Simulation summary

| Crystal | Space group | System | experimental value | Functional | Remark | Highest phonon wavenumber at q = 0 (without LO–TO splitting) [1/cm] |
|---|---|---|---|---|---|---|
| SiGe | Pmm2 | ε_biax = +0.8% in the (001) plane | Si0.5Ge0.5 (diamond-type random alloy, Fd-3m): highest zone-centre phonon = 490 cm⁻¹ (film, 300 K, Raman scattering) | PET-OMat-S (machine-learned potential) | without LO-TO splitting | 454 |
| CaI2 (calcium iodide) | Pnnm | - | - | DFT (PBEsol) | without LO-TO splitting | 194 |
| rock-salt cesium chloride | - | ε_biax = -1% in the (001) plane | CsCl (Pm-3m): highest zone-centre phonon = 101 cm⁻¹ (film, far-infrared transmission) | DFT (PBEsol) | without LO-TO splitting | 107 |
| TiW | Pm-3m | uniaxial strain ε = -2.4% along [111] | - | EAM (force field) | without LO-TO splitting | 282 |
| Bi2Te3 (bismuth telluride) | - | nanosheet, isotropic in-plane strain of -1% | - | PW91 | without LO-TO splitting | 150 |
| In4Al2P3Sb3 | Cm | - | - | PET-OMat-S (machine-learned potential) | without LO-TO splitting | 347 |
| δ-vanadium nitride | - | - | - | DFT (r2SCAN) | without LO-TO splitting | 379 |
| Zr2Nb3CN4 | Immm | - | - | PET-OMAD-S (machine-learned potential) | without LO-TO splitting | 646 |
| In3GaN4 | Pm | +1.2% shear strain between [010] and [100] | - | DFT (r2SCAN) | without LO-TO splitting | 624 |
| K2WF4Cl2 | P4/mmm | - | - | MACE-MPA-0 (machine-learned potential) | without LO-TO splitting | 499 |
| Hg2STe | P3m1 | - | - | Stillinger-Weber (force field) | without LO-TO splitting | 329 |
| delafossite LuAgO2 | R-3m | uniaxially strained by +1.5% along [11-20], zero transverse strain | - | PET-OMat-S (machine-learned potential) | without LO-TO splitting | 590 |
| hcp ruthenium | - | - | - | WC | without LO-TO splitting | 270 |
| Al3PAs2 | Imm2 | under an applied pressure of 3 GPa | - | DFT (PBE) | without LO-TO splitting | 430 |
| LaB2 | P6/mmm | +1.5% biaxial strain in the (11-20) plane | - | PET-MAD-S 1.6 (machine-learned potential) | without LO-TO splitting | 563 |
| SnGeO4 | Cmmm | ε_biax = +2% in the (001) plane | - | PBEsol+D3(BJ) | without LO-TO splitting | 745 |
| CsTi2P2 | I4/mmm | - | - | DFT (PBE) | without LO-TO splitting | 380 |
| InGaNSb | Pm | - | - | PET-OMAD-S (machine-learned potential) | without LO-TO splitting | 696 |
| YTaO4 (yttrium tantalate) | P-4m2 | - | YTaO4 (C2/c): highest zone-centre phonon = 825 cm⁻¹ (powder, Raman at room temperature) | MACE-MPA-0 (machine-learned potential) | without LO-TO splitting | 655 |
| BiInTe3 | - | nanosheet | - | DFT-LDA | without LO-TO splitting | 167 |
| YHF | F-43m | on the lattice of ScHF | - | DFT (PBE) | without LO-TO splitting | 1154 |
| Ga2AlNP2 | P3m1 | - | - | MACE-MPA-0 (machine-learned potential) | without LO-TO splitting | 519 |
| ZrNbN2 | P4/mmm | -3.6% biaxial strain in the (110) plane | - | SevenNet-l3i5 (machine-learned potential) | without LO-TO splitting | 587 |
| w-BN | P63mc | +1% biaxial strain in the (0001) plane | unstrained BN (hexagonal layered (h-BN), P63/mmc): highest zone-centre phonon = 1365 cm⁻¹ (powder, Raman spectroscopy) | DFT (PBE) | without LO-TO splitting | 1102 |
| Y2ScInN4 | I-4m2 | - | - | DFT (PBEsol) | without LO-TO splitting | 478 |
| LiCuAl2 | Fm-3m | keeping the LiPdAl2 lattice | - | WC | without LO-TO splitting | 412 |
| Zn6STe5 | Cm | - | - | Stillinger-Weber (force field) | without LO-TO splitting | 404 |
| CuPt-ordered GaAlAs2 | - | uniaxial strain ε = +1.2% along [0001] | - | PET-OMAD-S (machine-learned potential) | without LO-TO splitting | 346 |
| ScZn2 | P6/mmm | under an applied pressure of 3 GPa | - | SevenNet-0 (machine-learned potential) | without LO-TO splitting | 192 |
| Mg2Cd3S4Te | I-4m2 | - | - | PET-OMat-S (machine-learned potential) | without LO-TO splitting | 351 |
| HfTiO4 | I-4m2 | +2.4% biaxial strain in the (001) plane | - | MACE-MPA-0 (machine-learned potential) | without LO-TO splitting | 552 |
| BaAlSi | P-6m2 | ε_biax = -0.5% in the (0001) plane | - | DFT (r2SCAN) | without LO-TO splitting | 426 |